DFT results

HSE06 hybrid DFT predicts that Ni2InCuSn4 (space group P-3m1) has a volume per atom of 19.7 Å3/atom.

HSE06 hybrid DFT gives K2In2S3Te (space group C2) a volume per atom of 32.5 Å3/atom.

DFT (PBEsol) predicts that BaIrRhO6 (space group P-31m) has a volume per atom of 14.7 Å3/atom.

CHGNet 0.3.0 (machine-learned potential) gives AlIn2Sb3 (space group Imm2) (+2% uniaxial strain along [100]) (remark: doubtful: it relaxed to a cell whose proportions differ from the given one's by over 8%) a volume per atom of 28.6 Å3/atom.

DFT (PBEsol) gives MgAg2MnO4 (space group P2/m) (-2.25% biaxial strain in the (001) plane) a volume per atom of 11.2 Å3/atom.

r2SCAN meta-GGA gives Sc4IrAg2Zn (space group R-3m) (pressurized to 4 GPa) a volume per atom of 18.0 Å3/atom.

DFT (PBEsol) predicts that Au6CdPb (space group Pmm2) has a volume per atom of 18.6 Å3/atom.

GFN1-xTB (tight binding) gives 2H-GaP a volume per atom of 22.5 Å3/atom. Experiment gives GaP (F-43m) a volume of 20.24 Å³/atom (diffraction).

PET-OMAD-S (machine-learned potential) predicts that pyrite-type GeN2 has a volume per atom of 8.6 Å3/atom.

BEEF-vdW predicts that CO (space group Pnma) (pressurized to 0.5 GPa) has a volume per atom of 20.9 Å3/atom.

SCAN predicts that NiAgCu2 (space group P2/m) has a volume per atom of 12.5 Å3/atom.

r2SCAN+rVV10 gives C5BCl2MnO5 (space group Fdd2) a volume per atom of 16.2 Å3/atom. In experiments on C5BCl2MnO5 (Fdd2), the volume is 17.30 Å³/atom (173 K, diffraction).

MACE-MPA-0+D3(BJ) (machine-learned potential) gives Ac2SiI2 (space group P-3m1) (under biaxial strain of +2% in the (0001) plane) a volume per atom of 38.4 Å3/atom.

AM05 gives TiNiCo2 (space group P4/mmm) a volume per atom of 11.1 Å3/atom.

MACE-MPA-0 (machine-learned potential) gives CuSbSe (space group Pmn21) a volume per atom of 21.7 Å3/atom.

r2SCAN meta-GGA predicts that Ga3In3P2Sb4 (space group Cm) (under biaxial strain of +3% in the (001) plane) has a volume per atom of 30.0 Å3/atom.